{"compound": "Cu₂ZnSiTe₄", "space_group": "I4̄", "system": "temperature: 300", "method": "Boltzmann equation in r²SCAN", "orientation-averaged phonon thermal conductivity at 300 K from r²SCAN Boltzmann transport calculations [W/(m K)]": 7.82, "300 K lattice thermal conductivity (LTC) in the lowest-κ direction from r2SCAN Boltzmann transport calculations [W/(m K)]": 7.73, "κ_L anisotropy (max/min) at 300 K from the r²SCAN phonon BTE": 1.02, "average phonon linewidth-to-frequency ratio at 300 K from the Boltzmann transport equation with r2SCAN [%]": 1.13, "fractional contribution of intermode tunnelling to κ_ph at T = 300 K from the phonon Boltzmann equation in r2SCAN [%]": 1.04}
{"compound": "Mg₂CdZn₂Te₅", "space_group": "C2", "system": "temperature: 300", "method": "Boltzmann equation in r²SCAN+rVV10", "orientation-averaged phonon thermal conductivity at 300 K from r²SCAN Boltzmann transport calculations [W/(m K)]": 5.97, "300 K lattice thermal conductivity (LTC) in the lowest-κ direction from r2SCAN Boltzmann transport calculations [W/(m K)]": 5.76, "κ_L anisotropy (max/min) at 300 K from the r²SCAN phonon BTE": 1.08, "average phonon linewidth-to-frequency ratio at 300 K from the Boltzmann transport equation with r2SCAN [%]": 1.14, "fractional contribution of intermode tunnelling to κ_ph at T = 300 K from the phonon Boltzmann equation in r2SCAN [%]": 1.24}
{"compound": "CuGeAsTe", "space_group": "Pca2₁", "system": "temperature: 300", "method": "Boltzmann equation in r²SCAN", "remark": "without scattering by electrons", "orientation-averaged phonon thermal conductivity at 300 K from r²SCAN Boltzmann transport calculations [W/(m K)]": 7.14, "smallest principal value of the lattice thermal conductivity tensor at 300 K calculated with the r²SCAN functional [W/(m K)]": 6.90, "κ_L anisotropy (max/min) at 300 K from the r²SCAN phonon BTE": 1.07}
{"compound": "ordered Mg₀.₂₅Cd₀.₇₅S", "space_group": "Pmn2₁", "system": "temperature: 300", "method": "Boltzmann equation in r²SCAN", "orientation-averaged phonon thermal conductivity at 300 K from r²SCAN Boltzmann transport calculations [W/(m K)]": 6.96, "smallest principal value of the lattice thermal conductivity tensor at 300 K calculated with the r²SCAN functional [W/(m K)]": 6.68, "κ_L anisotropy (max/min) at 300 K from the r²SCAN phonon BTE": 1.10, "average phonon linewidth-to-frequency ratio at 300 K from the Boltzmann transport equation with r2SCAN [%]": 1.40, "fractional contribution of intermode tunnelling to κ_ph at T = 300 K from the phonon Boltzmann equation in r2SCAN [%]": 2.00}
{"compound": "CdIn₂SnP₄", "space_group": "I4̄2m", "system": "temperature: 300", "method": "Boltzmann equation in r²SCAN+rVV10", "orientation-averaged phonon thermal conductivity at 300 K from r²SCAN Boltzmann transport calculations [W/(m K)]": 26.33, "300 K lattice thermal conductivity (LTC) in the lowest-κ direction from r2SCAN Boltzmann transport calculations [W/(m K)]": 25.98, "κ_L anisotropy (max/min) at 300 K from the r²SCAN phonon BTE": 1.02, "average phonon linewidth-to-frequency ratio at 300 K from the Boltzmann transport equation with r2SCAN [%]": 0.37, "fractional contribution of intermode tunnelling to κ_ph at T = 300 K from the phonon Boltzmann equation in r2SCAN [%]": 0.32}
{"compound": "ZnIn2Te4", "space_group": "I-4", "method": "Boltzmann equation in r²SCAN", "orientation-averaged phonon thermal conductivity at 300 K from r²SCAN Boltzmann transport calculations [W/(m K)]": 3.63, "300 K lattice thermal conductivity (LTC) in the lowest-κ direction from r2SCAN Boltzmann transport calculations [W/(m K)]": 3.61, "κ_L anisotropy (max/min) at 300 K from the r²SCAN phonon BTE": 1.01, "average phonon linewidth-to-frequency ratio at 300 K from the Boltzmann transport equation with r2SCAN [%]": 1.00, "fractional contribution of intermode tunnelling to κ_ph at T = 300 K from the phonon Boltzmann equation in r2SCAN [%]": 1.00, "experiment": "thermal conductivity = 2.1 W/(m K) (300 K)"}
{"compound": "ordered ZnTe₀.₂₅Se₀.₇₅", "space_group": "I4̄2m", "system": "temperature: 300", "method": "Boltzmann equation in r²SCAN", "orientation-averaged phonon thermal conductivity at 300 K from r²SCAN Boltzmann transport calculations [W/(m K)]": 12.66, "300 K lattice thermal conductivity (LTC) in the lowest-κ direction from r2SCAN Boltzmann transport calculations [W/(m K)]": 12.52, "κ_L anisotropy (max/min) at 300 K from the r²SCAN phonon BTE": 1.02, "mean phonon Γ/ω (r2SCAN, 300 K) [%]": 1.0, "fractional contribution of intermode tunnelling to κ_ph at T = 300 K from the phonon Boltzmann equation in r2SCAN [%]": 1.25}
{"compound": "AgCdGaTe₃", "space_group": "I4̄2d", "system": "temperature: 300", "method": "Boltzmann equation in r²SCAN", "orientation-averaged phonon thermal conductivity at 300 K from r²SCAN Boltzmann transport calculations [W/(m K)]": 1.74, "300 K lattice thermal conductivity (LTC) in the lowest-κ direction from r2SCAN Boltzmann transport calculations [W/(m K)]": 1.64, "κ_L anisotropy (max/min) at 300 K from the r²SCAN phonon BTE": 1.09, "mean phonon Γ/ω (r2SCAN, 300 K) [%]": 3.1, "relative coherence contribution to the lattice thermal conductivity at 300 K (r2SCAN) [%]": 7.70}
{"compound": "AgCd₂InS₄", "space_group": "Pmn2₁", "system": "temperature: 300", "method": "Boltzmann equation in r²SCAN+rVV10", "orientation-averaged phonon thermal conductivity at 300 K from r²SCAN Boltzmann transport calculations [W/(m K)]": 1.88, "300 K lattice thermal conductivity (LTC) in the lowest-κ direction from r2SCAN Boltzmann transport calculations [W/(m K)]": 1.80, "κ_L anisotropy (max/min) at 300 K from the r²SCAN phonon BTE": 1.08, "average phonon linewidth-to-frequency ratio at 300 K from the Boltzmann transport equation with r2SCAN [%]": 1.98, "fractional contribution of intermode tunnelling to κ_ph at T = 300 K from the phonon Boltzmann equation in r2SCAN [%]": 6.20}
{"compound": "InSiSe₃", "space_group": "R3̄", "system": "temperature: 300", "method": "Boltzmann equation in r²SCAN+rVV10", "orientation-averaged phonon thermal conductivity at 300 K from r²SCAN Boltzmann transport calculations [W/(m K)]": 3.29, "300 K lattice thermal conductivity (LTC) in the lowest-κ direction from r2SCAN Boltzmann transport calculations [W/(m K)]": 1.34, "r2SCAN+rVV10 anisotropy ratio (max/min) of the lattice thermal conductivity at 300 K": 3.16, "r2SCAN+vdW average phonon linewidth-to-frequency ratio at 300 K [%]": 1.7, "fractional contribution of intermode tunnelling to κ_ph at T = 300 K from the phonon Boltzmann equation in r2SCAN [%]": 3.61}
{"compound": "In₃AsP₂", "space_group": "Imm2", "system": "temperature: 300", "method": "Boltzmann equation in r²SCAN+rVV10", "orientation-averaged phonon thermal conductivity at 300 K from r²SCAN Boltzmann transport calculations [W/(m K)]": 38.71, "lowest directional κ_L at 300 K (r2SCAN+vdW) [W/(m K)]": 38.07, "r2SCAN+rVV10 anisotropy ratio (max/min) of the lattice thermal conductivity at 300 K": 1.03, "r2SCAN+vdW average phonon linewidth-to-frequency ratio at 300 K [%]": 0.7, "fractional contribution of intermode tunnelling to κ_ph at T = 300 K from the phonon Boltzmann equation in r2SCAN [%]": 0.00}
{"compound": "Cu₂SnSe₂S", "space_group": "Cc", "system": "temperature: 300, grain: 20", "method": "Boltzmann equation in r²SCAN", "remark": "without scattering by electrons", "orientation-averaged phonon thermal conductivity at 300 K from r²SCAN Boltzmann transport calculations [W/(m K)]": 3.72, "300 K lattice thermal conductivity (LTC) in the lowest-κ direction from r2SCAN Boltzmann transport calculations [W/(m K)]": 3.44, "κ_L anisotropy (max/min) at 300 K from the r²SCAN phonon BTE": 1.15, "direction-averaged κ_L (r2SCAN, phonon BTE, 300 K, grain size 20 nm) [W/(m K)]": 0.990}
{"compound": "Mg2GaSbO6", "space_group": "R3", "system": "temperature: 300", "method": "Boltzmann equation in r²SCAN", "orientation-averaged phonon thermal conductivity at 300 K from r²SCAN Boltzmann transport calculations [W/(m K)]": 10.97, "smallest principal value of the lattice thermal conductivity tensor at 300 K calculated with the r²SCAN functional [W/(m K)]": 10.31, "κ_L anisotropy (max/min) at 300 K from the r²SCAN phonon BTE": 1.10, "average phonon linewidth-to-frequency ratio at 300 K from the Boltzmann transport equation with r2SCAN [%]": 1.41, "fractional contribution of intermode tunnelling to κ_ph at T = 300 K from the phonon Boltzmann equation in r2SCAN [%]": 2.93}
{"compound": "AuSbSe", "space_group": "Pca2₁", "system": "temperature: 300", "method": "Boltzmann equation in r²SCAN+rVV10", "orientation-averaged phonon thermal conductivity at 300 K from r²SCAN Boltzmann transport calculations [W/(m K)]": 3.27, "300 K lattice thermal conductivity (LTC) in the lowest-κ direction from r2SCAN Boltzmann transport calculations [W/(m K)]": 0.56, "κ_L anisotropy (max/min) at 300 K from the r²SCAN phonon BTE": 9.23, "average phonon linewidth-to-frequency ratio at 300 K from the Boltzmann transport equation with r2SCAN [%]": 1.20, "fractional contribution of intermode tunnelling to κ_ph at T = 300 K from the phonon Boltzmann equation in r2SCAN [%]": 2.00}
{"compound": "Zn₂GaO₂N", "space_group": "Cmc2₁", "system": "temperature: 300", "method": "Boltzmann equation in r²SCAN", "orientation-averaged phonon thermal conductivity at 300 K from r²SCAN Boltzmann transport calculations [W/(m K)]": 36.27, "300 K lattice thermal conductivity (LTC) in the lowest-κ direction from r2SCAN Boltzmann transport calculations [W/(m K)]": 26.45, "κ_L anisotropy (max/min) at 300 K from the r²SCAN phonon BTE": 1.58, "mean phonon Γ/ω (r2SCAN, 300 K) [%]": 0.8}
{"compound": "Rb₂Sn₂S₃", "space_group": "P2₁/c", "system": "temperature: 300", "method": "Boltzmann equation in r²SCAN+rVV10", "orientation-averaged phonon thermal conductivity at 300 K from r²SCAN Boltzmann transport calculations [W/(m K)]": 0.44, "300 K lattice thermal conductivity (LTC) in the lowest-κ direction from r2SCAN Boltzmann transport calculations [W/(m K)]": 0.34, "κ_L anisotropy (max/min) at 300 K from the r²SCAN phonon BTE": 1.74, "average phonon linewidth-to-frequency ratio at 300 K from the Boltzmann transport equation with r2SCAN [%]": 5.15, "fractional contribution of intermode tunnelling to κ_ph at T = 300 K from the phonon Boltzmann equation in r2SCAN [%]": 38.21}